Calculated properties

bcc niobium metal by MS2 -> volume 17.8 Å³/atom; vs experiment: volume 18.56 Å³/atom (diffraction)
ordered Sn0.25Si0.75O2 (C2/m), at 3 GPa by WC -> volume 8.9 Å³/atom
cubic perovskite calcium tin oxide by PET-MAD-S 1.6 (machine-learned potential) -> volume 13.0 Å³/atom; vs experiment: volume 12.28 Å³/atom (diffraction)
ScNaF4 (scandium sodium fluoride) (R-3m), uniaxial strain ε = +1.6% along [0001] by DFT-PBE -> volume 12.8 Å³/atom; vs experiment: unstrained ScNaF4 (P31): volume 12.50 Å³/atom (293 K, diffraction)